{"compound": "TaW6 (10-10) surface", "space_group": "R-3, rhombohedral", "system": "3.4 Å thick film", "method": "r2SCAN", "mean distance to the nearest neighbour [Å]": 2.529, "distance between the film's outermost nuclei [Å]": 2.604, "shortest distance between two atoms [Å]": 2.442}
{"compound": "Ba3Y4O9", "space_group": "R3, rhombohedral", "system": "Sb at the Y position (site 3 of 4), sublattice concentration 1/8", "measured": "undoped Ba3Y4O9 (R3): band gap 5.59 eV (powder, diffuse reflectance)", "method": "DD-RSH-CAM", "calculated widest gap near the Fermi level [eV]": 4.604, "calculated gap between filled and empty levels [eV]": 4.604}
{"compound": "CaGa4", "space_group": "I4/mmm, tetragonal", "method": "PET-MAD-S 1.6 (machine-learned potential)", "energy of formation [eV per atom]": -0.4}
{"compound": "cesium manganese chloride", "space_group": "R3m, rhombohedral", "system": "In at the Mn position (site 2 of 3), sublattice concentration 1/6", "method": "PBEsol+DMFT", "largest lasting moment of a d shell in the paramagnet [μB]": 4.848, "largest instantaneous moment of a d shell [μB]": 4.863}
{"compound": "strontium polonide (001) surface", "space_group": "Fm-3m, cubic", "system": "16.9 Å thick film", "method": "v2-sregTM", "ionization potential [eV]": 4.5}
{"compound": "Ca3SeC3", "space_group": "P-6m2, hexagonal", "method": "HSE06", "energy of formation [eV per atom]": -0.7}
{"compound": "zinc tetracyanoborate", "space_group": "P-3m1, trigonal", "system": "two-dimensional crystal, 1-layer", "method": "HSE06+D3", "calculated smallest direct gap [eV]": 6.910}
{"compound": "IrNi2CuAl4", "space_group": "Pmm2, orthorhombic", "system": "neutral Cu on the Ir site (next to 8 Al, 3 Cu and 3 Ir), simulation box of 32 atoms", "method": "r2SCAN+rVV10", "density of states within about 0.4 eV of the Fermi level [states/eV per atom]": 0.309}
{"compound": "Be2Cl3I", "space_group": "Cm", "system": "neutral I-on-Cl antisite (site 2 of 3), 36-atom cell, from the pure elements", "method": "PET-OMat-S+D3(BJ) (machine-learned potential)", "defect formation energy [eV]": 1.4}
{"compound": "V6MnCo", "space_group": "P4/mmm, tetragonal", "system": "neutral H at an interstitial site, simulation box of 32 atoms", "method": "HSE06", "density of states within about 0.4 eV of the Fermi level [states/eV per atom]": 0.583}
{"compound": "TiRu6Si5 (010) surface", "space_group": "Cmmm, orthorhombic", "system": "6.2 Å thick film", "method": "r2SCAN", "mean distance to the nearest neighbour [Å]": 2.504, "distance between the film's outermost nuclei [Å]": 4.266, "shortest distance between two atoms [Å]": 2.489}
{"compound": "Cd4ZnS3Se2", "space_group": "Cm", "system": "(010) surface, 8.2 Å film", "method": "HSE06", "mean distance to the nearest neighbour [Å]": 2.446, "distance between the film's outermost nuclei [Å]": 6.916, "shortest distance between two atoms [Å]": 2.280}
{"compound": "Y3Pd (100) surface", "space_group": "Pnma, orthorhombic", "system": "10.4 Å thick film", "method": "mBEEF", "remark": "doubtful: it includes the strain energy of another functional's geometry", "surface energy [J/m²]": 1.1}
{"compound": "TaVGe (100) surface", "space_group": "P4/nmm, tetragonal", "system": "5.4 Å thick film", "method": "PBEsol", "density of states within about 0.2 eV of the Fermi level [states/eV per atom]": 0.860}
{"compound": "MoNiCu (11-20) surface", "space_group": "P-6m2, hexagonal", "system": "8.2 Å thick film", "method": "HSE06", "calculated band gap [eV]": 0.0}
{"compound": "NiPd3Ti4", "space_group": "Cm, monoclinic", "method": "MACE-MPA-0 (machine-learned potential)", "remark": "doubtful", "bulk modulus [GPa]": 142}
{"compound": "Sr2Au6Zn3", "space_group": "R-3c, rhombohedral", "system": "neutral Zn vacancy, simulation box of 44 atoms", "method": "r2SCAN", "density of states within about 0.4 eV of the Fermi level [states/eV per atom]": 0.327}
{"compound": "HfAu4Hg", "space_group": "C2/m", "method": "AM05", "volume [Å³ per atom]": 18}
{"compound": "Ti3Ge", "space_group": "I4/mmm", "system": "Bi substituting for Ge, 1 in 9", "method": "r2SCAN+SOC", "remark": "doubtful: it includes the strain energy of another functional's geometry", "substitution energy [eV]": 1.6}
{"compound": "Ba2MgB2S6 (100) surface", "space_group": "C2/m, monoclinic", "system": "9.9 Å thick film", "method": "HSE06", "mean distance to the nearest neighbour [Å]": 2.130, "distance between the film's outermost nuclei [Å]": 9.735, "shortest distance between two atoms [Å]": 1.768}
{"compound": "ordered Ta0.5Nb0.5P", "space_group": "C2, monoclinic", "system": "neutral Ta vacancy (site 2 of 2), 36 atoms per supercell, pure elements as reference", "method": "PBEsol", "remark": "doubtful", "defect formation energy [eV]": 4.7}
{"compound": "CrFeSb4 (110) surface", "space_group": "P2/m, monoclinic", "system": "8.3 Å thick film", "method": "r2SCAN", "mean distance to the nearest neighbour [Å]": 2.610, "distance between the film's outermost nuclei [Å]": 7.059, "shortest distance between two atoms [Å]": 2.567}
{"compound": "CuGeAsS (11-20) surface", "space_group": "R3m, rhombohedral", "system": "5.7 Å thick film", "method": "r2SCAN", "mean distance to the nearest neighbour [Å]": 2.271, "distance between the film's outermost nuclei [Å]": 4.309, "shortest distance between two atoms [Å]": 2.187}
{"compound": "ordered BaTe0.5Se0.5", "space_group": "P4/mmm, tetragonal", "method": "PET-OMAD-S (machine-learned potential)", "volume [Å³ per atom]": 33}